In experiments on bulk AgCl (Fm-3m), the smallest direct gap is 5.1 eV (roughly, at an unstated temperature, from the absorption edge). Calculations on the (001) surface of rock-salt AgCl (space group Fm-3m) (5.6 Å film) with PBE0@PBE yield a calculated direct band gap of 4.642 eV.

Calculations on an InAlPSb(11-20) slab (space group R3m, #160) (d_slab = 6.4 Å) with PBE yield an EA of 4.6 eV.

With PBE+D3(BJ), we obtain for I substituting for Te (site 3 of 3) in Mo4S3Se2Te3 (space group Cm) (1 in 6) a substitutional energy of 0.5 eV.

With WC, we obtain for a dicalcium nitride(11-20) slab (space group R-3m, #166) (d_slab = 5.3 Å) (remark: doubtful: it includes the strain energy of another functional's geometry) a surface formation energy of 0.9 J/m^2.

Calculations on a B2 HfOs(110) slab (d_slab = 4.6 Å) with PW91 (remark: doubtful: it includes the strain energy of another functional's geometry) yield a surface formation energy of 2.3 J/m^2.

Experiment gives CsMgCl3 (P63/mmc) a = 7.269, c = 6.187 Å and a density of 3.07 g/cm³ (hexagonal, CsNiCl3 type, single crystal, directly measured density). With PBE, we obtain for hexagonal cesium magnesium chloride a cell parameter a of 7.434 Å, a length of lattice vector c of 6.261 Å, a density of 2.921 g/cm3, an average nearest-neighbour interatomic distance of 2.760 Å and a minimum interatomic distance of 2.520 Å.

Calculations on NbMo (space group Pm-3m, #221) with RPBE (remark: doubtful: it includes the strain energy of another functional's geometry) yield an E_f of -0.1 eV/atom.

With PBE, we obtain for a Cu3Al(100) slab (space group Pmmn, #59) (d_slab = 8.5 Å) an average nearest-neighbour interatomic distance of 2.577 Å, a vertical distance between the film's topmost and bottommost nuclei of 6.505 Å and a minimum interatomic distance of 2.568 Å.